Simulation summary

CrN in P63/mmc | HSE06 hybrid DFT | highest vibration at Γ, without the longitudinal shift, in HSE06: 694 cm⁻¹ | strength of the strongest infrared line in HSE06: 1455 km/mol per formula unit | strength per volume of all the infrared lines in HSE06: 143.19 km/mol per Å³ | share of the strongest infrared line in the strength of all, in HSE06: 57 % | frequency of the strongest infrared line in HSE06: 411 cm⁻¹ [experimental value: CrN (Fm-3m): highest zone-centre phonon 403 cm⁻¹ (film, 300 K, far-infrared ellipsometry)]
MgHf2N2S2 in R-3m | HSE06 hybrid DFT | highest vibration at Γ, without the longitudinal shift, in HSE06: 614 cm⁻¹ | strength of the strongest infrared line in HSE06: 4050 km/mol per formula unit | strength per volume of all the infrared lines in HSE06: 72.82 km/mol per Å³ | share of the strongest infrared line in the strength of all, in HSE06: 53 % | frequency of the strongest infrared line in HSE06: 525 cm⁻¹
MgZn2O3 in Cmc21 | HSE06+D3 | highest vibration at Γ, without the longitudinal shift, in HSE06: 572 cm⁻¹ | share of the strongest infrared line in the strength of all, in HSE06: 28 % | strength of the strongest infrared line in HSE06: 828 km/mol per formula unit | strength per volume of all the infrared lines in HSE06: 42.66 km/mol per Å³
SiTe in Pnma | HSE06+D3 | highest vibration at Γ, without the longitudinal shift, in HSE06: 292 cm⁻¹ | share of the strongest infrared line in the strength of all, in HSE06: 40 % | strength of the strongest infrared line in HSE06: 322 km/mol per formula unit | strength per volume of all the infrared lines in HSE06: 16.18 km/mol per Å³ | frequency of the strongest infrared line in HSE06: 231 cm⁻¹
Be3I4Br2 in Pna21 | HSE06+D3 | highest vibration at Γ, without the longitudinal shift, in HSE06: 534 cm⁻¹ | share of the strongest infrared line in the strength of all, in HSE06: 21 % | strength of the strongest infrared line in HSE06: 707 km/mol per formula unit | strength per volume of all the infrared lines in HSE06: 13.33 km/mol per Å³
Ag3TaS4 in Pmn21 | HSE06 hybrid DFT | highest vibration at Γ, without the longitudinal shift, in HSE06: 433 cm⁻¹ | strength of the strongest infrared line in HSE06: 732 km/mol per formula unit | strength per volume of all the infrared lines in HSE06: 11.35 km/mol per Å³ | share of the strongest infrared line in the strength of all, in HSE06: 34 % | frequency of the strongest infrared line in HSE06: 393 cm⁻¹
Ba4RuO6 in R-3c | HSE06 hybrid DFT | highest vibration at Γ, without the longitudinal shift, in HSE06: 555 cm⁻¹ | strength of the strongest infrared line in HSE06: 2518 km/mol per formula unit | strength per volume of all the infrared lines in HSE06: 44.17 km/mol per Å³ | share of the strongest infrared line in the strength of all, in HSE06: 30 % | frequency of the strongest infrared line in HSE06: 409 cm⁻¹
CaTi2O2N2 in R-3m | HSE06 hybrid DFT | highest vibration at Γ, without the longitudinal shift, in HSE06: 865 cm⁻¹ | strength of the strongest infrared line in HSE06: 5901 km/mol per formula unit | strength per volume of all the infrared lines in HSE06: 134.47 km/mol per Å³ | share of the strongest infrared line in the strength of all, in HSE06: 51 % | frequency of the strongest infrared line in HSE06: 526 cm⁻¹
Ba2CeO4 in P-62m | HSE06 hybrid DFT | highest vibration at Γ, without the longitudinal shift, in HSE06: 572 cm⁻¹ | strength of the strongest infrared line in HSE06: 1438 km/mol per formula unit | strength per volume of all the infrared lines in HSE06: 49.70 km/mol per Å³ | share of the strongest infrared line in the strength of all, in HSE06: 23 %